Simulation summary

Compound; Symmetry; Method; Volume [A^3/atom]; experiment
Pt2O3Cl2; I41; DFT-r2SCAN; 16.8; -
marcasite-type RuP2; Pnnm; r²SCAN+rVV10; 14.5; volume = 14.42 Å³/atom (diffraction)